formula & symmetry & system & theory & remark & calculated smallest direct gap [eV] & experiment \\
\hline
strontium zirconium selenide (010) surface & Pnma & 7.9 Å thick film & DFT (PBEsol) & - & 1.138 & - \\
gallium orthoniobate & Pnc2 & - & HSE06 hybrid DFT & - & 4.907 & - \\
TlGeF2Br & P21/m & ultrathin sheet, number of layers: 1 & GW (G0W0@r2SCAN) & doubtful: the cell may not be fully relaxed & 5.341 & - \\
zirconium(IV) pyrophosphate (001) surface & Pnnm & 8.2 Å thick film & DFT (PBEsol) & - & 1.929 & - \\
Bi2SSe2 & Pnma & - & HSEsol & - & 1.585 & - \\
plumbous iodide & P3m1 & ultrathin sheet, number of layers: 1 & HSE12 & - & 3.900 & PbI2 (R-3m): band gap = 2.8 eV (film, 2 layers, scanning tunnelling spectroscopy) \\
Ta2WMoO11 & R3m & ultrathin sheet, number of layers: 1 & TPSS & - & 2.995 & - \\
double perovskite NaBa2O6I & - & - & HSE06 hybrid DFT & - & 4.580 & - \\